Calculated properties

Q: What does B3LYP give for Ti substituting for In in Ba3In2O5F2 (I4/mmm) (1 in 4)?
A: The calculated gap between filled and empty levels is 0.000 eV.

Q: What does RPBE give for the (11-20) surface of MgCd2Te3 (P3m1) (7.0 Å film) (remark: doubtful: it includes the strain energy of another functional's geometry)?
A: The surface energy is 0.25 J/m².

Q: What does PBEsol give for ordered In$_{0.4}$Ga$_{0.6}$As (C2)?
A: The energy of formation is -0.26 eV per atom.

Task: estimate the PW91 result for a neutral H interstitial (H$_{\mathrm{i}}$) in GaN (under +1% of biaxial strain in the (0001) plane, 36-atom cell, N-rich) (remark: doubtful: it includes the strain energy of another functional's geometry).
Answer: defect formation energy 2.98 eV

Q: What does SCAN give for a nanosheet of SnBiSbTe$_{4}$ (R3m) (1 layer)?
A: The calculated band gap is 0.75 eV.

Task: estimate the PBEsol result for the (010) surface of BaSb2 (C2/m) (12.9 Å film).
Answer: work function 3.48 eV

Task: estimate the LDA result for ScGaO$_{3}$ (C2/m).
Answer: calculated band gap 3.13 eV

Task: estimate the PBEsol result for a neutral Na vacancy (V$_{\mathrm{Na}}$) in Na$_{3}$AgIn$_{2}$ (Fd$\bar{3}$m) (24-atom cell) (remark: doubtful: the average over energy may be far from the value at the Fermi level itself, and can even change the other way).
Answer: density of states within about 0.4 eV of the Fermi level 0.333 states/eV per atom

Q: What does r²SCAN give for Co4HfZrSi4 (C2/m)?
A: The density of states within about 0.2 eV of the Fermi level is 0.434 states/eV per atom.

Q: What does MACE-MPA-0 (machine-learned potential) give for Pd$_{2}$Ni$_{3}$ (C2/m)?
A: The volume is 12.8 Å³ per atom.

Q: What does revPBE give for a (10$\bar{1}$0)-oriented HfTi$_{2}$C$_{3}$ surface (P$\bar{3}$m1) (8.2 Å film) (remark: doubtful: it includes the strain energy of another functional's geometry)?
A: The surface energy is 3.95 J/m².

Task: estimate the revPBE result for the (001) surface of HfNi4As2 (P42/mnm) (9.4 Å film).
Answer: calculated band gap 0.00 eV

Task: estimate the r²SCAN result for neutral antisite Ge on the Si sublattice (Ge$_{\mathrm{Si}}$) (site 3 of 3) in GeSi$_{3}$C$_{3}$Sn (P3m1) (32-atom cell).
Answer: density of states within about 0.4 eV of the Fermi level 0.089 states/eV per atom

Q: What does MACE-MPA-0 (machine-learned potential) give for BaFeCoAs2 (I-4m2)?
A: The bulk modulus is 88 GPa.

Q: What does PBEsol give for CdInAlO$_{4}$ (R3m) (remark: doubtful: it includes the strain energy of another functional's geometry)?
A: The energy of formation is -1.96 eV per atom.

Task: estimate the PBE+D3(BJ) result for a P substitutional on Se (P$_{\mathrm{Se}}$) (site 2 of 4) in ordered In$_{0.75}$Ga$_{0.25}$Se (P3m1) (1 in 16).
Answer: substitution energy 1.68 eV

Q: What does HSEsol give for ordered Mg$_{0.5}$Zn$_{0.5}$O (P4/mmm) (remark: doubtful: it includes the strain energy of another functional's geometry)?
A: The energy of mixing from MgO and ZnO in the Fm-3m structure is -5.428 meV/atom.

Task: estimate the PBE result for HfZrN2 (P2/m) (remark: doubtful: it includes the strain energy of another functional's geometry).
Answer: energy of formation -1.74 eV per atom

Task: estimate the PBEsol result for a (11$\bar{2}$0)-oriented RhCo surface (P$\bar{6}$m2) (3.9 Å film).
Answer: calculated band gap 0.00 eV

Task: estimate the LDA result for a (010)-oriented TiTaCoAl$_{3}$ surface (Amm2) (3.8 Å film).
Answer: net moment 0.00 μB per atom

Task: estimate the rev-vdW-DF2 result for GeSb$_{2}$SeTe$_{3}$ (R3m) (remark: doubtful: the gap is so narrow that the bands may be inverted).
Answer: hole mass (harmonic mean over directions) 0.109 m_e

Task: estimate the PBE result for a (100)-oriented SnCO$_{4}$ surface (I$\bar{4}$) (4.8 Å film).
Answer: surface energy 0.51 J/m²

Task: estimate the PBEsol result for the (010) surface of SnSiO4 (P21/c) (4.6 Å film).
Answer: mean distance to the nearest neighbour 1.764 Å, distance between the film's outermost nuclei 4.183 Å and shortest distance between two atoms 1.692 Å

As measured, bulk BAs (zinc blende, F-43m) has a smallest direct gap of 4.12 eV (300 K, spectroscopic ellipsometry).
Task: estimate the LDA result for a sheet of BAs (Fmm2) (4 layers).
Answer: calculated smallest direct gap 0.485 eV

Q: What does PBE give for In$_{3}$PAs$_{2}$ (P3m1)?
A: The volume is 28.4 Å³ per atom.

Q: What does r²SCAN+rVV10 give for a neutral O self-interstitial (O$_{\mathrm{i}}$) in ordered Hf$_{0.5}$Zr$_{0.5}$SiO$_{4}$ (I$\bar{4}$m2) (36-atom cell, from the pure elements) (remark: doubtful: it includes the strain energy of another functional's geometry)?
A: The defect formation energy is 2.18 eV.

Task: estimate the PBE+D3(BJ) result for a nanosheet of BiSb$_{3}$Te$_{6}$ (Cm) (2 layers).
Answer: electron affinity 4.30 eV

Q: What does PET-MAD-S 1.6 (machine-learned potential) give for Sn2AuAg4In5 (Cm)?
A: The elastic Debye temperature is 148.5 K.

Q: What does LDA give for a Te substitutional on Cl (Te$_{\mathrm{Cl}}$) in TaAsCl (P$\bar{6}$m2) (1 in 8)?
A: The density of states within about 0.4 eV of the Fermi level is 0.468 states/eV per atom.

Task: estimate the LAK result for a (010)-oriented BeCd$_{4}$Se$_{2}$Te$_{3}$ surface (Cm) (8.6 Å film).
Answer: ionization potential 5.77 eV

Q: What does revTPSS give for Sb substituting for Te in MoReS3Te (P3m1) (1 in 4)?
A: The density of states within about 0.4 eV of the Fermi level is 0.274 states/eV per atom.

Q: What does r²SCAN+D3(BJ) give for a nanosheet of WReS$_{4}$ (C2/m) (2 layers)?
A: The mean distance to the nearest neighbour is 2.386 Å, the height between the outermost atoms is 9.390 Å and the mean spacing of the layers is 6.164 Å.